Calculated properties

- CuGaSi2As4 (I-42m, No. 121): DFT-HSE06 volume 21.1 Å³ per atom
- Mg2Rh4TlSn (P4/mmm): DFT-r2SCAN volume 15.8 Å³ per atom
- MgCuGe (P4/nmm, No. 129): DFT-r2SCAN volume 16.3 Å³ per atom
- Sc2ON (Fd-3m, No. 227): DFT-r2SCAN volume 11.2 Å³ per atom
- rock-salt HoBi: DFT-r2SCAN volume 30.9 Å³ per atom [experiment: volume = 30.20 Å³/atom (diffraction)]
- Na3Li4Mg3Cl13 (P63): DFT-r2SCAN volume 24.4 Å³ per atom
- rock-salt CuBr: DFT-PBEsol volume 18.2 Å³ per atom [experiment: CuBr (F-43m): volume = 23.09 Å³/atom (diffraction)]
- NaSr4 (P63/mmc): r2SCAN+rVV10 volume 52.9 Å³ per atom